Calculated properties

Task: estimate the HSE06 result for the (100) facet of HgZn₄Te₅ (space group #44) (film thickness 4.3 Å).
Answer: conduction band minimum below the vacuum level 2.99 eV

Q: What does r2SCAN give for the (010) surface of NaPSe3 (space group C2/m) (7.7 Å film)?
A: The conduction band minimum below the vacuum level is 3.28 eV.

Task: estimate the HISS result for the (112̄0) facet of Rb₂NaMnH₆ (space group #164) (film thickness 5.9 Å).
Answer: conduction band minimum below the vacuum level 1.30 eV

Task: estimate the HSE06 result for the (010) surface of Fe2Nb2O7 (space group C2/m) (12.1 Å film) (remark: doubtful: this k-mesh is coarse for a metal).
Answer: conduction band minimum below the vacuum level 3.47 eV

Q: What does PBEsol give for the (100) facet of InP (space group #136) (film thickness 7.2 Å)?
A: The conduction band minimum below the vacuum level is 4.08 eV.
Experimentally, InP (F-43m) has an electron affinity of 4.3 eV ((100) face, cleaned and annealed surface, UV photoemission).

Q: What does PBEsol give for the (010) surface of Cd3S2Se (space group Fdd2) (6.3 Å film)?
A: The conduction band minimum below the vacuum level is 4.12 eV.

Task: estimate the HSE12s result for the (112̄0) facet of ZnMoF₆ (space group #148) (film thickness 5.2 Å).
Answer: conduction band minimum below the vacuum level 4.14 eV

Task: estimate the PBEsol result for the (112̄0) facet of GaBNP (space group #156) (film thickness 7.9 Å).
Answer: conduction band minimum below the vacuum level 3.98 eV

Q: What does LDA give for the (112̄0) facet of CdS (space group #160) (film thickness 4.1 Å)?
A: The conduction band minimum below the vacuum level is 4.13 eV.
Experiment gives CdS (P63mc) an electron affinity of 4.8 eV (single crystal, photoemission).

Task: estimate the r2SCAN result for the (11-20) surface of SnGeSeTe (space group R3m) (8.4 Å film).
Answer: conduction band minimum below the vacuum level 4.00 eV

Q: What does r2SCAN+rVV10 give for the (010) surface of La2NiRuO6 (space group P21/c) (5.6 Å film)?
A: The conduction band minimum below the vacuum level is 3.97 eV.

Task: estimate the HISS result for a film, in (101̄0) orientation, of Na₃Ba₃As₂Bi (thickness t ≈ 7 Å (ordered-cell indices)).
Answer: conduction band minimum below the vacuum level 1.76 eV

Task: estimate the HSE06 result for the (010) facet of K₂AgAuS₂ (space group #12) (film thickness 9.5 Å).
Answer: conduction band minimum below the vacuum level 2.06 eV

Task: estimate the WC result for the (001) facet of BaTeS₃ (space group #62) (film thickness 11.0 Å).
Answer: conduction band minimum below the vacuum level 2.78 eV

Q: What does HISS+SOC give for the (112̄0) facet of BiInO₃ (space group #161) (film thickness 8.8 Å)?
A: The conduction band minimum below the vacuum level is 3.28 eV.

Q: What does HSEsol give for the (100) facet of MgZn₄Se₄Te (space group #44) (film thickness 8.2 Å)?
A: The conduction band minimum below the vacuum level is 3.49 eV.

Q: What does r2SCAN give for the (010) facet of Ag₂HgGeS₃Se (space group #8) (film thickness 15.9 Å)?
A: The conduction band minimum below the vacuum level is 5.15 eV.

Task: estimate the r2SCAN+rVV10 result for the (100) facet of CaGeO₃ perovskite (space group #62) (film thickness 5.3 Å).
Answer: conduction band minimum below the vacuum level 2.46 eV

Q: What does LAK give for a neutral Sn-on-Se antisite defect (site 2 of 2) in a sheet of Sn₃S₂Se₄ (27-site supercell) (remark: doubtful)?
A: The conduction band minimum below the vacuum level is 4.59 eV.

Q: What does HLE16 give for a film, in (100) orientation, of Rb₂NiSb₂ (thickness t ≈ 7 Å (ordered-cell indices))?
A: The conduction band minimum below the vacuum level is 2.09 eV.

Q: What does HSE06 give for the (001) facet of K₂HgCl₄ (space group #12) (film thickness 6.9 Å)?
A: The conduction band minimum below the vacuum level is 2.40 eV.

Q: What does BLYP give for a freestanding sheet of In₆Ga₂TeSe₇ (remark: doubtful)?
A: The conduction band minimum below the vacuum level is 4.08 eV.

Q: What does HSE06 give for the (110) surface of Sr4SSe3 (space group P2/c) (11.0 Å film)?
A: The conduction band minimum below the vacuum level is 1.84 eV.

Q: What does HSE12s give for the (010) facet of YMoN₃ (space group #26) (film thickness 11.8 Å)?
A: The conduction band minimum below the vacuum level is 3.60 eV.

Task: estimate the r2SCAN result for the (010) facet of Mg₂Pb₂Se₃Te (space group #1) (film thickness 4.2 Å).
Answer: conduction band minimum below the vacuum level 2.90 eV

Task: estimate the PBEsol result for the (010) facet of BaC₂ (space group #15) (film thickness 4.7 Å).
Answer: conduction band minimum below the vacuum level 1.57 eV

Task: estimate the r2SCAN+D4 result for the (112̄0) facet of NaBeP (space group #194) (film thickness 9.2 Å).
Answer: conduction band minimum below the vacuum level 2.78 eV

Task: estimate the HLE16 result for the (112̄0) facet of Ba₂H₃I (space group #164) (film thickness 6.7 Å).
Answer: conduction band minimum below the vacuum level 1.39 eV

Task: estimate the HSE06 result for the (100) facet of BaMgS₂ (space group #62) (film thickness 10.7 Å).
Answer: conduction band minimum below the vacuum level 3.24 eV

Task: estimate the TM result for a freestanding sheet of CoTeI (space group #12) (3 layers thick).
Answer: conduction band minimum below the vacuum level 4.29 eV

Task: estimate the HISS result for the (001) surface of tolovkite (IrSbS) (space group P213) (9.0 Å film).
Answer: conduction band minimum below the vacuum level 4.46 eV

Task: estimate the r2SCAN+D3(BJ)-ATM result for the (100) surface of Cu2Ge3O8 (space group C2/m) (9.6 Å film) (remark: not the ground state).
Answer: conduction band minimum below the vacuum level 5.94 eV